hilgardite-3A (Ca2B5O9Cl·H2O): theory against experiment

### Volume
| source | value | notes |
|---|---|---|
| expt. | 10.25 Å³/atom | diffraction |
| r2SCAN | 10.23 Å³/atom | calculated |